DFT results

* CaZnSi (P-6m2): DFT (r2SCAN) calculated electronic band gap 0.00 eV
* RhGa5 (I4/mcm): DFT (r2SCAN) mass density 7.49 g/cm³, energy relative to the most stable decomposition products 1 meV/atom, E_coh 3.59 eV/atom, total DOS at the Fermi energy 0.37 per eV per atom
* Cr4Al (I4/mmm): DFT (r2SCAN) magnetization M 0.00 μ_B/atom
* Rb24La7WSb16O48 (Cm): DFT (r2SCAN) mass density 4.83 g/cm³, energy relative to the most stable decomposition products 45 meV/atom, E_coh 4.47 eV/atom
* LaSbTe (P4/nmm): DFT (r2SCAN) cell volume per atom 31.6 Å³/atom
* In2SiTe6 (C2/c): HSE06 with spin-orbit coupling where it matters, at 300 K hole density-of-states effective mass (HSE06) 3.04 m_0
* Mg2HgF6 (P42/mnm): r²SCAN+rVV10 cell volume per atom 12.4 Å³/atom
* HfTi3N4 (Pm-3m), O_i defect: DFT (r2SCAN) Eb of one added O atom -0.50 eV, relaxation volume Ω_rel of an interstitial oxygen atom 12.7 Å^3, total magnetic moment of the cell with one extra O atom relative to the pristine cell 0.00 μ_B
* β-Al2Te3 (P21/c): hybrid DFT (HSE06) calculated electronic band gap 2.45 eV; vs experiment: Al2Te3 (phase not stated): band gap 2.4 eV
* Ru5Ir4(301) slab (I4/mmm): DFT (r2SCAN) surface energy γ 2.65 J m⁻²
* lutetium pyrosilicate (C2/m): r²SCAN+rVV10 ΔHf -3.52 eV/atom
* gamma-lithium thiophosphate: DFT (r2SCAN) cell volume per atom 19.7 Å³/atom
* Tb5Au2Bi (I4/mcm): DFT (r2SCAN) modulus of rigidity 26 GPa, Young's modulus 68 GPa
* Ag32Zr8TeSe31 (Cm): HSEsol magnetization M 0.00 μ_B/atom
* Pt3In2 (P63/mmc), (10-13) surface: DFT (r2SCAN) surface energy γ 1.31 J m⁻²
* AgHgS (P21/c): DFT (r2SCAN) modulus of rigidity 6 GPa, Young's modulus 17 GPa
* RuIn31Sb32 (P-43m): r²SCAN+rVV10 bulk elastic modulus 47 GPa
* Rb2LiPO4 (Cmc21), interstitial H: r²SCAN, against HSE06's band edges donor ionization energy 2.34 eV, depth of the defect's deepest level from the nearer band edge 2.34 eV, acceptor level position above Ev 4.01 eV, formation energy of interstitial H⁺ with the Fermi level at the valence band maximum (H2 gas reference) -1.13 eV
* Ba2YMoO6 (Fm-3m), V_O^{0} defect: DFT (r2SCAN) vacancy-induced Δμ_tot 2 μ_B
* Cs8NiAu8I15Br8 (P1): r²SCAN+rVV10 cell volume per atom 38.1 Å³/atom
* Ba2Bi2O5 (P21/c): hybrid DFT (HSE06) calculated electronic band gap 3.10 eV
* titanium(IV) carbonate (P21/c): hybrid DFT (HSE06) calculated electronic band gap 3.53 eV
* ZrTa3C4 (R-3m): DFT (r2SCAN) modulus of rigidity 221 GPa, Young's modulus 535 GPa
* Ca2AlO3Cl (P4/nmm): an estimate of Eu²⁺'s light (r²SCAN+U ΔSCF and a learned potential's force constants) estimated ΔE_Stokes(Eu²⁺) 0.31 eV, est. emission FWHM (Eu²⁺, 300 K) 244 meV